Computed values

Mn2CaSi2O8 [#1] by PBE+U -> highest spin moment of any atom 3.870 μB
AlFe2Mn [#139] by DFT (LDA) -> highest spin moment of any atom 1.975 μB
Ni3ZnO4 [#166] by DFT-PBE -> highest spin moment of any atom 1.326 μB
Pd4LaGd [#216], ε_biax = +2% in the (001) plane by DFT (LDA) -> highest spin moment of any atom 6.856 μB
Co3Sn2S2 [R-3m], -0.5% biaxial strain in the (0001) plane by DFT-PBE -> highest spin moment of any atom 0.355 μB, strain energy per atom 0.566 meV atom⁻¹, mean in-plane normal stress in the tension-positive convention -1.030 GPa [observed: unstrained Co3Sn2S2 (rhombohedral shandite-type, kagome Co layers, R-3m): ordered moment 0.32 μB (single crystal, for Co, 2 K, bulk magnetization)]
huntite-type Fe3LaB4O12, ε_biax = +0.75% in the (0001) plane by DFT-r2SCAN (remark: not the ground state) -> highest spin moment of any atom 4.190 μB, strain energy per atom 1.202 meV atom⁻¹, mean in-plane normal stress in the tension-positive convention 2.786 GPa
AlRuCe2O6 [#87] by DFT-PBE -> highest spin moment of any atom 0.586 μB
GaFeRbF6 [#74] by PBE+U -> highest spin moment of any atom 3.780 μB
Cr3NiO7 [#148] by PBE+U -> highest spin moment of any atom 2.260 μB
Ga8FeLa2 [#123] by DFT-PBE -> highest spin moment of any atom 1.410 μB
PVO4 [#65], ε_biax = +2.4% in the (001) plane by HSE03 -> highest spin moment of any atom 1.386 μB [observed: unstrained PVO4 (Cmcm): ordered moment 0.8 μB (for V, 2 K, neutron powder diffraction)]
Cr2Pb3O6 [#167] by PBE+U -> highest spin moment of any atom 2.920 μB
gadolinium oxide [#164], cell parameters taken from La2O3 by LDA+U -> highest spin moment of any atom 6.865 μB
CeLaBr6 [#174], uniaxially strained by +2% along [11-20], zero transverse strain by DFT-PBE -> highest spin moment of any atom 0.959 μB, strain energy per atom 1.006 meV atom⁻¹, longitudinal stress in uniaxial tension (+) or compression (−) 0.571 GPa
L21 SnCo2Ti by DFT-PBE -> highest spin moment of any atom 1.053 μB, VRH Poisson's ratio 0.297, speed of sound (longitudinal, polycrystalline) 5.672 km s⁻¹, S-wave velocity of the polycrystalline material 3.049 km s⁻¹, elastic Debye temperature θD 419.4 K [observed: ordered moment 1.03 μB (for Co, Moment per Co)]
Li2MnVF10 [P-1] by DFT-r2SCAN -> highest spin moment of any atom 2.870 μB